Computed values

Crystal	Space group	Theory	Volume per atom [Å^3/atom]	lab value
ScNb2C2P	P63/mmc	r²SCAN	13.2	-
RbHClF	Pmn21	r²SCAN	23.4	-
LiGaGe2N4	I-4	r²SCAN+rVV10	10.8	-
Hf3Zr3N	R3	r²SCAN	20.1	-
Sc3SbN	Pm-3m	r²SCAN	17.5	-
AgCu2S2	P-421m	r²SCAN	16.8	-
MgVO(PO4)F2	Aea2	r²SCAN	11.8	-
TaNbO4Cl2	P21/m	r²SCAN+rVV10	15.8	-
SnSbTe2Cl	R3m	r²SCAN+rVV10	31.8	-
LuPt2Au	I4/mmm	r²SCAN	17.5	-
Cr3Pt	Pm-3n	BEEF-vdW	13.7	volume 13.03 Å³/atom (diffraction)
IrSbSe	Pmn21	r²SCAN+rVV10	20.7	-